First-principles data

At the HSE06 hybrid DFT level, matlockite-type PbIF shows a volume of 29.1 Å³/atom. As measured, it has a volume of 26.33 Å³/atom (293 K, diffraction).
According to r2SCAN meta-GGA, the Re-Ru-Al compound Re₂RuAl₂ (I4/mmm, no. 139) has a shear modulus of 135 GPa and an elastic modulus (E) of 343 GPa.
According to r2SCAN meta-GGA, Ti₂VB₆ (titanium vanadium boride) (R-3m, no. 166) has a ΔE_f of -1.00 eV/atom.
At the r2SCAN+rVV10 level, Cs₂Sc₅SbS₁₀ (Pm, no. 6) shows a total magnetic moment per atom of 0.00 μB per atom.
At the r2SCAN meta-GGA level, high-temperature V₃O₅ shows a volume of 10.1 Å³/atom. Experimentally, it has a volume of 10.17 Å³/atom (diffraction).
According to DFT (PBE), Ta3IrB4 (Pmmm) has a volume of 11.0 Å³/atom.
At the r2SCAN meta-GGA level, K3SiF7 (P4/mbm) shows a ρ of 2.88 g/cm^3, a decomposition energy ΔE_d (compound minus competing phases) of 0 meV/atom and a cohesive energy per atom of 4.54 eV/atom.
At the r2SCAN meta-GGA level, PrYS₃ (praseodymium yttrium sulfide) (R32, no. 155) (remark: 4f levels left out) shows a theoretical energy band gap of 2.83 eV.
According to DFT (PBE), Ba₇Au₅P₇ (barium gold phosphide) (P-6m2, no. 187) (spin-unpolarized) has a ΔE_f of -0.87 eV/atom.
According to r2SCAN meta-GGA, Ca₂CoNiSi₆ (calcium cobalt nickel silicide) (Amm2, no. 38) has a ΔE_f of -0.46 eV/atom.
At the r2SCAN meta-GGA level, UIrZn (P-62m) shows a volume of 18.7 Å³/atom.
According to HSE06 hybrid DFT, Na₂TeI₆ (R-3, no. 148) has a theoretical energy band gap of 2.48 eV.
At the HSE06 hybrid DFT level, ZrGe2O6 (C2/m) shows a theoretical energy band gap of 5.63 eV.
According to r2SCAN meta-GGA, calcite-type AlBO₃ has a theoretical minimum direct energy gap of 6.95 eV.
At the r2SCAN meta-GGA level, the (211) surface of La3Al (Pm-3m) shows an electron work function of 2.84 eV.
At the DFT (PBE) level, HPC-Bi₂O₃ shows a total magnetic moment per atom of 0.00 μB per atom.
At the TASK level, ZnCN2 (I-42d) shows a theoretical E_g,dir^TASK − E_g,fund^TASK of 0.02 eV.
At the r2SCAN+rVV10 level, CsWBr₆ (cesium tungsten bromide) (R-3, no. 148) shows a ΔE_f of -0.97 eV/atom.
According to r2SCAN+U, orthorhombic Fe₂W₃O₁₂ has a ΔE_f of -2.01 eV/atom.
According to DFT (PBEsol), TiP₂ (titanium phosphide) (Pnma, no. 62) has a ρ of 4.43 g/cm^3 and a N(E_F) of 0.23 per eV per atom. Experiment gives TiP2 (phase not stated) a density of 4.272 g/cm³ (X-ray).
At the DFT (PBEsol) level, the Ce-Ni-Al compound CeNiAl (P-62m, no. 189) (compare: mixture) shows a V_PBEsol of 17.80 Å³/atom and an E_form at the PBEsol level of -0.525 eV/atom.
According to HSE06 hybrid DFT, LaZrPN4 (P21/m) has a theoretical energy band gap of 2.25 eV.
At the r2SCAN meta-GGA level, the Lu-Ir-Be compound LuIr₂Be₂ (I4/mmm, no. 139) shows a total magnetic moment per atom of 0.00 μB per atom.
According to HSE06 hybrid DFT, Ba₂YCuO₄ (barium yttrium copper oxide) (P4/mmm, no. 123) has a theoretical energy band gap of 3.30 eV.
At the r2SCAN+rVV10 level, BiF₅ (bismuth fluoride) (P4/nbm, no. 125) shows a total magnetic moment per atom of 0.00 μB per atom.
At the r2SCAN meta-GGA level, LaY₂MnO (lanthanum yttrium manganese oxide) (P4/mmm, no. 123) shows a ΔE_f of -1.21 eV/atom.
According to r2SCAN meta-GGA, Mn9O8Cl2 (R-3m) has a ρ of 4.91 g/cm^3, a decomposition energy ΔE_d (compound minus competing phases) of 74 meV/atom and a cohesive energy per atom of 4.65 eV/atom.
At the r2SCANh level, Li₂CoCrO₄ (lithium cobalt chromium oxide) (Imma, no. 74) shows a theoretical minimum direct energy gap of 3.08 eV and a ρ of 4.77 g/cm^3.
At the r2SCAN+U level, AgCoF3 (R-3) shows a volume of 13.9 Å³/atom.
According to HSEsol, K₂PdICl₄ (P2₁/c, no. 14) has a theoretical energy band gap of 1.69 eV.
At the DFT (PBE) level, the Os-Be compound OsBe₂ (P-62m, no. 189) shows a total magnetic moment per atom of 0.00 μB per atom.
At the r2SCAN+rVV10 level, BiCmCl6 (P-3) shows a volume of 24.8 Å³/atom.